1. Pt3SSe5 (P31m), +1.5% uniaxial strain along [11-20], other dimensions held: vdW-DF3-opt1 strain energy 2.240 meV per atom, uniaxial stress σ (positive in tension) 2.668 GPa
2. AuSi4As2 (C2/m), on the lattice of AuSi4P2: HSE03+SOC N(E) within ~0.2 eV of EF 0.239 states/eV per atom
3. BeZn3Se4 (P-43m), +1.5% uniaxial strain along [001]: PET-MAD-S 1.6 (machine-learned potential) strain energy 1.027 meV per atom, uniaxial stress σ (positive in tension) 0.996 GPa
4. Sr3Ta2TiO9 (P-3m1), -1.6% uniaxial strain along [11-20]: r2SCAN+D3(BJ) volume 13 Å3/atom
5. tetragonal yttrium niobate, +2% biaxial strain in the (001) plane: r²SCAN strong optical absorption onset E_onset at 10 μm⁻¹ 4.638 eV, reflectivity R(λ = 589 nm) 14.45 %, n(589 nm) 2.226, absorption index k at 589 nm 0.000, n(193 nm) 2.503, absorption index k at 193 nm 0.831
6. Bi2SbS4 (Imma), +1% uniaxial strain along [100]: PET-OMat-S (machine-learned potential) volume 27 Å3/atom
7. YHBrI (P-3m1): optB88-vdW elastic stiffness constant C33 41.78 GPa, elastic stiffness constant C44 10.14 GPa, ν (Hill average) 0.250
8. Ta3Cr4 (I4/mmm), on the lattice of Ta3Nb4: GGA-PBEsol total magnetic moment per atom 0.1 Bohr magnetons per atom
9. LiLuPtGe (F-43m): optB86b-vdW lowest ω_opt(Γ) (< 0 if imaginary) 127.5 1/cm
10. MgHf2N (C2/m): HSE (remark: doubtful: it includes the strain energy of another functional's geometry) heat of formation -0.9 eV/atom
11. cubic PbZrO3 (Pm-3m): r²SCAN average electron effective mass 0.29 mₑ
12. Ge3S2Te4 (P3m1), at 1 GPa: r2SCAN+rVV10 volume 25 Å3/atom
13. ScInGa2O6 (Imm2): vdW-DF3-opt2 theoretical band gap 2.3 eV
14. C9H5N (P-1), at 3 GPa: non-SCC DFTB+LJ (tight binding) (remark: doubtful) reciprocal of the direction-averaged inverse hole effective mass 5.636 mₑ
15. CoAuAgIn (I-4m2), at 3 GPa: GGA-PBEsol total magnetic moment per atom 0.0 Bohr magnetons per atom
16. CaBiF6 (P-3): r²SCAN (remark: doubtful: it includes the strain energy of another functional's geometry) configurational energy (R-3 ordering taken as zero) 131.0 meV per atom
17. Sc2Co3Ir3B4 (P6/mmm), +1.12% shear strain between [1-100] and [0001]: GGA-PBEsol total magnetic moment per atom 0.0 Bohr magnetons per atom
18. NbRu2Al3 (P4/mmm), +1.12% shear strain between [001] and [100]: r²SCAN nearest-neighbor distance averaged over all atoms 2.585 Å, distance from aluminum to the closest atom in its first coordination shell 2.513 Å, largest Al–ligand distance in the first coordination shell 2.983 Å
19. C34H20F4O2 (P-1), at 6 GPa: PBEsol+D3(BJ) (remark: doubtful) average electron effective mass 1.91 mₑ
20. V3Co4Si (Pmmm): LDA theoretical band gap 0.0 eV
21. ordered Mg0.5Zn0.5GaAlO4 (Imm2), -1.5% biaxial strain in the (001) plane, other dimensions held: GW (G0W0@r2SCAN) theoretical Eg (direct) 6.429 eV, median photon energy of the optical transitions 14.58 eV
22. Zn4SSeTe2 (C2/m): vdW-DF2 volume 24 Å3/atom
23. ordered NiSe1.5S0.5 (C2/m), C2/m order with 42% unlike pairs: rev-vdW-DF2 heat of formation -0.3 eV/atom
24. C6H2F4O2 (P2_1/c), at 1 GPa: r2SCAN+D3(BJ) average electron effective mass 0.60 mₑ
25. C10H6N2O4 (P-1), at 3 GPa: r2SCAN+D3(BJ) a 6.643 Å, lattice parameter b 7.133 Å, cell length c 8.882 Å, calculated density 1.918 g/cm^3, nearest-neighbor distance averaged over all atoms 1.174 Å, distance from nitrogen to the closest atom in its first coordination shell 1.222 Å
26. BaSb (P-62m): r²SCAN a 9.323 Å, cell length c 6.972 Å, calculated density 4.919 g/cm^3, nearest-neighbor distance averaged over all atoms 3.234 Å, minimum pair distance r_min around Ba sites 3.525 Å
27. Ni5TlP (P4/mmm): SevenNet-l3i5 (machine-learned potential) lowest ω_opt(Γ) (< 0 if imaginary) 88.87 1/cm
28. MnCoGe (P6_3/mmc): LDA N(E) within ~0.2 eV of EF 0.733 states/eV per atom, degree of spin polarisation around EF -9.65 %, largest on-site spin moment 2.840 μB [measured: ordered moment 2.4 μB (hexagonal Ni2In-type, for Mn, NMR)]
29. Y5O (R-3m): optPBE-vdW N(E) within ~0.2 eV of EF 0.939 states/eV per atom
30. yttrium orthoferrite (R-3c): SCAN+rVV10 total magnetic moment per atom 1.0 Bohr magnetons per atom
31. NbHfPt2S8 (C2/m): r2SCAN+rVV10 avg. NN distance at the Hf site (6 neighbors) 2.533 Å
32. LaPtSnSi (Cmcm): GGA-PBEsol heat of formation -1.0 eV/atom